PET-OMat-S (machine-learned potential) predicts that Mg2OS (space group Pmmn, #59) (-0.8% biaxial strain in the (001) plane) has an energy relative to the unstrained structure of 1.120 meV/atom and a mean in-plane stress σ_∥ (positive = tensile) of -1.607 GPa.
hybrid DFT (HSE06) gives ordered Ta0.25Nb0.75N (space group Cm, #8) an atomic volume of 10.7 Å³/atom.
PET-OMat-S+D3(BJ) (machine-learned potential) predicts that rhombohedral InSe (remark: without LO-TO splitting) has a highest optical phonon frequency at Γ of 221 cm-1. In the lab, InSe (R3m) shows a highest zone-centre phonon of 227 cm⁻¹ (gamma (layered), Raman).
WC predicts that Zr4RuRh (space group P4/mmm) has an atomic volume of 18.7 Å³/atom.
DFT (LDA) gives V3TaRu2 (space group P4/mmm, #123) a DOS within ~0.2 eV of E_F of 1.133 states/eV per atom.
DFT (r2SCAN) gives Cu2CdHfSe2Te2 (space group Fmm2, #42) (+1% biaxial strain in the (001) plane) a calculated electronic band gap of 0.95 eV.
DFT (LDA) gives PbTi2SnO6 (space group Amm2) (+2.4% biaxial strain in the (001) plane) (remark: doubtful: it relaxed to a cell whose proportions differ from the given one's by over 8%) an atomic volume of 12.2 Å³/atom.
SCAN predicts that ordered In0.5Ga0.5Bi (space group P3m1, #156) has an E_f of -0.01 eV per atom.
DFT-PBEsol predicts that Be2CdZn2S5 (space group R3m, #160) has a lowest zone-center optical phonon frequency (negative if imaginary) of 42.38 cm-1, a mean clamped-ion dielectric constant of 5.895, a directionally averaged long-wavelength refractive index of 2.428 and a birefringence Δn (n_e − n_o) of 0.073.
DFT-PBEsol predicts that Be3Zn2Se2Te3 (space group R3m, #160) has a hole effective mass m_h* harmonically averaged over directions of 0.320 m0.
MS-B86bl predicts that L21 MnFe2Ga (space group Fm-3m, #225) (remark: not the ground state) has a magnetic moment per atom of 1.36 μB per atom.
DD-r2SCANH+SOC predicts that HgBe3Se4 (space group P-43m, #215) has a calculated direct gap E_g,dir of 2.811 eV.
DFT (r2SCAN) gives ordered Si0.5Ge0.5 (space group I213, #199) a DOS within ~0.4 eV of E_F of 0.107 states/eV per atom.
CHGNet 0.3.0+D3(BJ) (machine-learned potential) predicts that NaLiSrSiO4 (space group I-4, #82) has an atomic volume of 11.9 Å³/atom.
DFT-PBEsol predicts that Mg3In2O6 (space group R3m, #160) has a polycrystalline shear modulus in the Voigt-Reuss-Hill approximation of 47.11 GPa, a Hill-averaged Young's modulus of 126.0 GPa, an elastic constant C11 of 207.8 GPa, an elastic constant C12 of 130.4 GPa and an elastic constant C13 of 78.74 GPa.
DFT-PBEsol gives TiNbCN (space group Pmma, #51) a DOS within ~0.2 eV of E_F of 0.340 states/eV per atom, a polycrystalline shear modulus in the Voigt-Reuss-Hill approximation of 151.3 GPa, a Hill-averaged Young's modulus of 389.3 GPa, a Poisson's ratio (Hill) of 0.286, an isotropic aggregate V_P of 8.631 km s⁻¹ and an aggregate shear-wave velocity V_S of 4.723 km s⁻¹. Experimentally, TiNbCN (alloy, Fm-3m) has a Young's modulus of 460 GPa (sound velocity) and a Poisson's ratio of 0.22 (sound velocity).